Simulation summary

[PET-OMat-S (machine-learned potential)] trigonal GeSi14C (space group P3m1, #156) (remark: without LO-TO splitting): top zone-centre optical mode = 708 cm⁻¹
[SevenNet-l3i5 (machine-learned potential)] Fe2SeTe (space group P-6m2), -3% uniaxial strain along [1-100]: mean atomic volume = 16.7 A^3/atom
[DFT-PBE] beta′-TaRu, (110) plane strained biaxially by -1%: density of states within about 0.2 eV of the Fermi energy = 0.981 states/eV per atom, avg. Fermi velocity vF = 4.933 10⁵ m/s, strain-induced change in total energy = 3.124 meV/atom, avg. in-plane stress (+ = tension) = -3.139 GPa
[WC] rock salt lead monoselenide: computed bandgap energy = 0.16 eV; vs measured: band gap 0.26 eV (295 K, optical absorption edge)
[PET-MAD-S 1.6 (machine-learned potential)] tetragonal GeIn2S2Te2 (space group I-4m2, #119) (remark: without LO-TO splitting): top zone-centre optical mode = 237 cm⁻¹
[DFT-PBE] NaSrP (space group P-62m), +1% biaxial strain in the (0001) plane: length of lattice vector a = 7.776 Å, c lattice constant = 4.477 Å, ρ = 3.009 g/cm3, mean nearest-neighbor separation = 3.040 Å, shortest Na–X distance (X in the first shell) = 2.924 Å, maximum first-shell bond length around sodium = 3.582 Å
[SevenNet-0 (machine-learned potential)] orthorhombic GeO2 (germanium(IV) oxide) (space group Pna21, #33): heat of formation = -1.66 eV per atom; vs measured: GeO2 (phase not stated): formation enthalpy -580 kJ/mol (298 K)
[DFT-PBE] orthorhombic Mg2ZnO3 (space group Immm, #71): length of lattice vector a = 3.029 Å, unit-cell edge length b = 4.275 Å, c lattice constant = 9.071 Å, ρ = 4.579 g/cm3, mean nearest-neighbor separation = 2.125 Å
[DFT-PBEsol] cubic KTaO3 (potassium metatantalate) (space group Pm-3m, #221): Hill-averaged shear modulus GH = 128.9 GPa, VRH Young's modulus = 319.4 GPa, ν (Hill average) = 0.239, longitudinal sound speed in the polycrystalline material = 7.324 km/s, polycrystalline transverse sound velocity = 4.290 km/s, Debye temperature from elastic constants = 606.8 K; vs measured: shear modulus 124 GPa, Young's modulus 316 GPa, Poisson's ratio 0.27, Debye temperature 594 K (cubic perovskite, from elastic constants)
[DFT-PBE] rhombohedral B2NP (space group R3m, #160): hole conductivity effective mass (directional harmonic mean) = 0.303 mₑ
[DFT-PBEsol] wurtzite ZnO (space group P63mc): mean atomic volume = 11.8 A^3/atom; vs measured: volume 11.90 Å³/atom (298 K, diffraction)
[LAK] AlB3N4 (space group R3m): hole conductivity effective mass (directional harmonic mean) = 0.857 mₑ
[DFT-PBEsol] tetragonal WRuO4 (space group P-421m, #113), (001) in-plane biaxial strain of +3%, no out-of-plane cell relaxation: avg. in-plane stress (+ = tension) = 17.09 GPa
[SevenNet-l3i5 (machine-learned potential)] PbMgSb4O12 (space group P-31m): mean atomic volume = 13.7 A^3/atom
[revTPSS] YBCO (YBa2Cu3O7) (remark: doubtful): density of states within about 0.4 eV of the Fermi energy = 0.297 states/eV per atom
[PET-OMat-S (machine-learned potential)] rhombohedral BiFeO3 (space group R3c), -3% biaxial strain in the (10-10) plane (remark: not the ground state): strain-induced change in total energy = 12.52 meV/atom, avg. in-plane stress (+ = tension) = -5.354 GPa
[DFT-PBE] tetragonal Mg12LuMn4Al12 (space group I-42m, #121): computed k-mesh bandgap (can be wider than the actual bandgap, values under 0.1 eV given as 0) = 0.00 eV
[DFT-PBE] rock salt vanadium(III) nitride: bulk modulus = 318 GPa; vs measured: VN (Fm-3m): bulk modulus 267.7 GPa (film, from elastic constants measured by line-focus acoustic microscopy)
[PBE+D3(BJ)] trigonal WSeTe (space group P-3m1, #164): hole conductivity effective mass (directional harmonic mean) = 0.949 mₑ
[DFT (r2SCAN)] tetragonal TaNbC2 (space group P4/mmm, #123) (remark: doubtful): avg. Fermi velocity vF = 8.946 10⁵ m/s
[rev-vdW-DF2] trigonal PtWSe4 (space group P3m1, #156) (remark: doubtful): density of states within about 0.2 eV of the Fermi energy = 0.196 states/eV per atom
[DFT (r2SCAN)] tetragonal Ba3Ca3AlBiO2 (space group P-4m2, #115): mean atomic volume = 27.6 A^3/atom
[SevenNet-0+D3(BJ) (machine-learned potential)] LiBr (space group F-43m): energy difference ΔE vs. the rock salt (B1) structure = 25.84 meV/atom
[MS2] tetragonal LuAlO3 (lutetium orthoaluminate) (space group I4/mcm, #140): computed Eg (direct) = 4.254 eV